WCuAl$_{10}$ (space group R$\bar{3}$); PET-OMat-S (machine-learned potential); volume 15.7 Å³ per atom
anatase hafnium dioxide; PBE; volume 14.2 Å³ per atom [experiment: HfO2 (P21/c): volume = 11.53 Å³/atom (diffraction)]
HfMoPt$_8$ (space group P$\bar{1}$); vdW-DF; volume 16.6 Å³ per atom
Ni2AgCuAl2 (space group Amm2), +2.4% biaxial strain in the (001) plane; EAM (force field) (remark: doubtful: it relaxed to a cell whose proportions differ from the given one's by over 8%); volume 17.0 Å³ per atom
hexagonal GeSb4Te7 (space group P-3m1); r²SCAN+rVV10; volume 31.7 Å³ per atom
NiAg$_{11}$Sn$_3$Sb (space group Pm), biaxial ε$_∥$ = -3%, (100) plane; PBEsol; volume 17.5 Å³ per atom
Sr$_2$Ca$_2$As$_2$O (space group Cmm2), biaxial ε$_∥$ = -1%, (100) plane; r2SCAN; volume 24.8 Å³ per atom
Li5Cl4Br (space group Immm), +2.4% biaxial strain in the (010) plane; PBEsol; volume 17.5 Å³ per atom
ScPb$_2$SbO$_6$ (space group Fm$\bar{3}$m), biaxial ε$_∥$ = +3%, (001) plane; SevenNet-l3i5 (machine-learned potential); volume 14.3 Å³ per atom
In$_4$N$_3$As (space group Amm2), biaxial ε$_∥$ = +2%, (010) plane; PBE; volume 19.5 Å³ per atom
TaVCrC (space group P-3m1); PET-OMat-S (machine-learned potential); volume 12.7 Å³ per atom
delafossite copper(I) aluminate (space group R$\bar{3}$m); r²SCAN+rVV10; volume 9.8 Å³ per atom [experiment: volume = 10.04 Å³/atom (diffraction)]
Rb$_2$Cu$_2$Cl$_3$Br$_3$ (space group Cm), +1% [100] uniaxial strain; CHGNet 0.3.0 (machine-learned potential); volume 28.1 Å³ per atom
alpha-caustic soda (space group Cmcm), -1% [100] uniaxial strain; PBE; volume 11.3 Å³ per atom [experiment: unstrained NaOH (P21/m): volume = 10.98 Å³/atom (diffraction)]
Zn$_2$SSe (space group P$\bar{4}$m2), biaxial ε$_∥$ = +3%, (001) plane; PET-OMat-S (machine-learned potential); volume 22.4 Å³ per atom
Nb2Se5 (space group I4/mmm), at 1 GPa; RPBE; volume 40.7 Å³ per atom
SnBr$_4$ (stannic bromide) (space group P2$_1$/c), under an applied pressure of 4 GPa; PET-OMAD-S+D3(BJ) (machine-learned potential); volume 26.8 Å³ per atom [experiment: SnBr4 (P21/c) at ambient pressure: volume = 38.96 Å³/atom (diffraction)]
FeCo$_2$ (space group R3m), biaxial ε$_∥$ = -3%, (10$\bar{1}$0) plane; EAM (force field) (remark: doubtful); volume 11.2 Å³ per atom
WMo (space group P2/m), biaxial ε$_∥$ = +3%, (001) plane; PET-OMAD-S (machine-learned potential); volume 16.0 Å³ per atom
Ru$_4$Ge$_3$Sn (space group R3); MACE-MPA-0 (machine-learned potential); volume 15.4 Å³ per atom
SbGaN$_2$ (space group P3m1); PBE; volume 17.0 Å³ per atom
Ta$_3$WTiC$_5$ (space group Imm2); PET-MAD-S 1.6 (machine-learned potential); volume 10.8 Å³ per atom
Cs$_2$SnCoO$_3$ (space group Pnma); PBE+U; volume 26.6 Å³ per atom
WMo$_7$N$_8$ (space group Cm); SevenNet-0 (machine-learned potential); volume 10.3 Å³ per atom
Cd$_2$TeSe (space group Cm), +1.5% [010] uniaxial strain; bond-order (force field); volume 30.8 Å³ per atom
Mg$_3$Cu$_5$ (space group C222), -2% [001] uniaxial strain; PET-MAD-S 1.6 (machine-learned potential); volume 13.9 Å³ per atom
Na$_2$V$_3$S$_6$Te (space group P$\bar{6}$2m); PBEsol; volume 18.2 Å³ per atom
Tl$_2$BiSbTe$_4$ (space group C2/m); PBE; volume 35.2 Å³ per atom
Tl-2201 (Tl2201) (space group I4/mmm), biaxial ε$_∥$ = +1.5%, (100) plane; MACE-MPA-0 (machine-learned potential); volume 17.0 Å³ per atom [experiment: unstrained Tl2Ba2CuO6 (Cmce): volume = 15.87 Å³/atom (diffraction)]
Ru (ruthenium metal), biaxial ε$_∥$ = +1.5%, (10$\bar{1}$0) plane; LDA; volume 13.3 Å³ per atom [experiment: unstrained Ru (P63/mmc): volume = 13.57 Å³/atom (diffraction)]
Fe3Co (space group Cmmm), +1.5% uniaxial strain along [010]; PBE; volume 11.6 Å³ per atom
TaNbP2 (space group Imm2), -1% biaxial strain in the (010) plane; PET-OMat-S (machine-learned potential); volume 15.9 Å³ per atom